{"compound": "Ag5Ga4", "space_group": "I4/mmm", "method": "WC", "remark": "doubtful: it includes the strain energy of another functional's geometry", "formation energy [eV per atom]": 0.01}
{"compound": "Co₃Ni₅Ru₂", "space_group": "P3m1", "method": "HSE06", "remark": "doubtful", "formation energy [eV per atom]": 0.07}
{"compound": "AlAs₆Ga₄In", "space_group": "P3", "method": "LDA", "remark": "doubtful: it includes the strain energy of another functional's geometry", "formation energy [eV per atom]": -0.33}
{"compound": "S₄ScTl₅", "space_group": "C2/m", "method": "LDA", "remark": "doubtful: it includes the strain energy of another functional's geometry", "formation energy [eV per atom]": -0.76}
{"compound": "Al₄Ca₂Pd₅Pt", "space_group": "Cmmm", "method": "r2SCAN", "formation energy [eV per atom]": -0.93}
{"compound": "orthorhombic InS", "space_group": "Pnnm", "method": "PBEsol", "formation energy [eV per atom]": -0.53, "lab value": "formation enthalpy -140 kJ/mol (298 K, thermochemical tables)"}
{"compound": "BiCa₂O₆Sb", "space_group": "R-3", "method": "r2SCAN", "formation energy [eV per atom]": -2.22}
{"compound": "In3AlSbAs3", "space_group": "Amm2", "method": "PBEsol", "formation energy [eV per atom]": -0.18}
{"compound": "HfNb2Ge", "space_group": "Cmcm", "method": "r2SCAN+SOC", "remark": "doubtful: it includes the strain energy of another functional's geometry", "formation energy [eV per atom]": -0.49}
{"compound": "AlLa₂Si", "space_group": "Amm2", "method": "PET-OMAD-S (machine-learned potential)", "formation energy [eV per atom]": -0.57}
{"compound": "CuI2Br", "space_group": "P21/m", "method": "PBEsol", "formation energy [eV per atom]": -0.36}
{"compound": "ceria (CeO₂)", "space_group": "Fm-3m", "method": "PBEsol", "formation energy [eV per atom]": -3.50, "lab value": "formation enthalpy -1088.7 kJ/mol (298 K)"}
{"compound": "Cs4Mg2SnSi", "space_group": "Amm2", "method": "vdW-DF", "formation energy [eV per atom]": -0.26}
{"compound": "GaHfV", "space_group": "P4/nmm", "method": "HSE06", "remark": "doubtful: it includes the strain energy of another functional's geometry", "formation energy [eV per atom]": -0.41}
{"compound": "TiMoSe4", "space_group": "C2/m", "system": "sheet, 1 layer", "method": "PET-OMat-S (machine-learned potential)", "remark": "doubtful: it includes the strain energy of another functional's geometry", "formation energy [eV per atom]": -0.79}
{"compound": "Ge5C3", "space_group": "I-42m", "method": "PBEsol", "formation energy [eV per atom]": 0.52}
{"compound": "Ga₅N₃S₂Se", "space_group": "Pmm2", "method": "optB88-vdW", "remark": "doubtful: it includes the strain energy of another functional's geometry", "formation energy [eV per atom]": -0.65}
{"compound": "AgRh₂Sr₆", "space_group": "P-31m", "method": "BEEF-vdW", "remark": "doubtful: it includes the strain energy of another functional's geometry", "formation energy [eV per atom]": -0.21}
{"compound": "CaY2As2", "space_group": "P4/mbm", "method": "r2SCAN+SOC", "remark": "doubtful: it includes the strain energy of another functional's geometry", "formation energy [eV per atom]": -1.36}
{"compound": "B₂CoCr₂", "space_group": "P4/mbm", "method": "PBEsol", "formation energy [eV per atom]": -0.45}
{"compound": "AgGaSr₂", "space_group": "Amm2", "method": "HSE06", "remark": "doubtful: it includes the strain energy of another functional's geometry", "formation energy [eV per atom]": -0.29}
{"compound": "LiMn₃Pt₄Sn₄", "space_group": "P-43m", "method": "r2SCAN+rVV10", "formation energy [eV per atom]": -0.56}
{"compound": "HgPb₃Se₅Sn", "space_group": "Cm", "method": "r2SCAN", "formation energy [eV per atom]": -0.50}
{"compound": "B₂CoLa", "space_group": "Cc", "method": "PBEsol", "formation energy [eV per atom]": -0.21}